Calculated properties

When Li substituting for Ag in Ag2CdSnS4 (Pmn21) (1 in 8) is calculated with evGW@r2SCAN, the calculated largest gap near E_F is 1.396 eV and the calculated energy gap between occupied and unoccupied states is 1.396 eV. We ran HISS on Cd4HgSTe4 (R3m) and found that its calculated largest gap near E_F is 1.064 eV and its calculated energy gap between occupied and unoccupied states is 1.064 eV. When a neutral vacant O site (VO) (site 3 of 4) in Ba2YB2O6Cl (P2_1/m) (48-atom cell) is calculated with r2SCAN+D3(BJ)-ATM, the calculated largest gap near E_F is 2.326 eV and the calculated energy gap between occupied and unoccupied states is 2.317 eV. We ran DD-PBE0 on Sb substituting for Ni in NiC4N6 (P42/mnm) (1 in 4) and found that its calculated largest gap near E_F is 3.621 eV, its calculated energy gap between occupied and unoccupied states is 0.000 eV, its total spin magnetic moment of the cell is 5 μB and its maximum local spin moment is 1.729 μB. We ran DD-r2SCANH on hexagonal Gd2O3 (P-3m1) (remark: doubtful: the k-points may have missed a band edge, or a crossing of bands) and found that its calculated largest gap near E_F is 6.077 eV and its calculated energy gap between occupied and unoccupied states is 6.077 eV. In experiments on Gd2O3 (bixbyite, Ia-3), the band gap is 5.3 eV. We ran HSE06 on a Nb atom occupying a Hf lattice site (NbHf) in NaLaHf2O6 (Imm2) (1 in 8) and found that its calculated largest gap near E_F is 3.277 eV, its calculated energy gap between occupied and unoccupied states is 1.555 eV, its total spin magnetic moment of the cell is 1 μB and its maximum local spin moment is 0.705 μB. We ran evGW0@r2SCAN on Ga2AsSb (Pmn2_1) and found that its calculated largest gap near E_F is 0.917 eV and its calculated energy gap between occupied and unoccupied states is 0.917 eV. Measurements on GaAs0.5Sb0.5 (alloy, F-43m) find a band gap of 0.81 eV. We ran HSE06 on Sn substituting for P (site 1 of 2) in CaP (P-62m) (1 in 18) and found that its calculated largest gap near E_F is 0.503 eV. We ran PBEsol on a C atom occupying a B lattice site (CB) in a sheet of BSe (1 in 32) and found that its calculated largest gap near E_F is 1.874 eV and its calculated energy gap between occupied and unoccupied states is 0.000 eV. We ran CAM-B3LYP on UNiO4 (Imma) and found that its calculated largest gap near E_F is 6.022 eV, its calculated energy gap between occupied and unoccupied states is 6.022 eV and its maximum local spin moment is 1.711 μB. We ran PBE0 on a Se atom occupying a Te lattice site (SeTe) (next to 2 Cd, 1 Hg and 1 Zn) in Cd2HgZnTe4 (Pmm2) (1 in 16) and found that its calculated largest gap near E_F is 1.823 eV and its calculated energy gap between occupied and unoccupied states is 1.823 eV. We ran r2SCAN+D3(BJ) on a neutral Ca-on-Sn antisite defect (CaSn) in CaSnN2 (R-3m) (28-atom cell) and found that its calculated largest gap near E_F is 2.144 eV and its calculated energy gap between occupied and unoccupied states is 0.000 eV. In experiments on undoped CaSnN2 (R-3m), the band gap is 2.3 eV (UV-vis diffuse reflectance). When a neutral Ti-on-Sc antisite (site 2 of 4) in Sc4HfTiO10 (Cm) (48-atom cell) is calculated with HSE06, the calculated largest gap near E_F is 3.669 eV, the calculated energy gap between occupied and unoccupied states is 1.303 eV, the total spin magnetic moment of the cell is 1 μB and the maximum local spin moment is 0.661 μB. We ran LDA on Zn substituting for B (site 1 of 3) in AlBN2 (Imm2) (25% Zn) (remark: doubtful) and found that its calculated largest gap near E_F is 1.542 eV. We ran HSE06 on Si substituting for Al (site 5 of 7) in GaAl7P7As (Cm) (7.14% Si) and found that its calculated largest gap near E_F is 1.897 eV and its calculated energy gap between occupied and unoccupied states is 0.000 eV. We ran HISS on SnNb2O6 (C2/c) and found that its calculated largest gap near E_F is 2.934 eV and its calculated energy gap between occupied and unoccupied states is 2.934 eV. When SnNb2O6 (C2/c) is measured, the optical gap is 2.3 eV (powder, diffuse reflectance). We ran r²SCAN on an Ag atom occupying a Ti lattice site (AgTi) in Ruddlesden–Popper Sr3Ti2O7 (25% Ag) (remark: doubtful: the moment doesn't fit the electron count, so bands are partly filled on this k-mesh) and found that its calculated largest gap near E_F is 0.567 eV and its calculated energy gap between occupied and unoccupied states is 0.000 eV. As measured, undoped Sr3Ti2O7 (I4/mmm) has an optical gap of 3.22 eV (taken as an indirect gap, at an unstated temperature, by photocurrent spectroscopy). When a Cl atom occupying a Se lattice site (ClSe) (site 1 of 4) in In3Ga3S2Se4 (P3m1) (1 in 12) is calculated with DD-RSH-CAM (remark: doubtful), the calculated largest gap near E_F is 1.095 eV, the total spin magnetic moment of the cell is 0.500 μB and the maximum local spin moment is 0.017 μB. When a Pb atom occupying a Ga lattice site (PbGa) in YGaAl2N4 (Pm) (1 in 4) is calculated with TASK (remark: doubtful), the calculated largest gap near E_F is 1.505 eV. When a C atom occupying an O lattice site (CO) in double perovskite MgLa2GeO6 (16.7% C) is calculated with r²SCAN, the calculated largest gap near E_F is 1.273 eV and the calculated energy gap between occupied and unoccupied states is 0.180 eV. We ran HSE06 on a neutral Ga vacancy in InGaAlP3 (P21) (24-atom cell) and found that its calculated largest gap near E_F is 1.738 eV and its calculated energy gap between occupied and unoccupied states is 0.000 eV. We ran HSE06 on a Pb atom occupying a Sn lattice site (PbSn) in MgGa2SnN4 (I-42m) (1 in 4) and found that its calculated largest gap near E_F is 2.165 eV and its calculated energy gap between occupied and unoccupied states is 2.165 eV. We ran r²SCAN on a neutral vacant Ga site (VGa) (site 4 of 5) in Ga5BAs6 (Cm) (72-atom cell) and found that its calculated largest gap near E_F is 0.371 eV and its calculated energy gap between occupied and unoccupied states is 0.000 eV. We ran ωB97X on a neutral vacant Sr site (VSr) (site 1 of 5) in Sr5Ca3Si4 (Pm) (24-atom cell) (remark: doubtful: the moment doesn't fit the electron count, so bands are partly filled on this k-mesh) and found that its calculated largest gap near E_F is 0.379 eV, its calculated energy gap between occupied and unoccupied states is 0.000 eV, its total spin magnetic moment of the cell is 1.75 μB and its maximum local spin moment is 0.189 μB.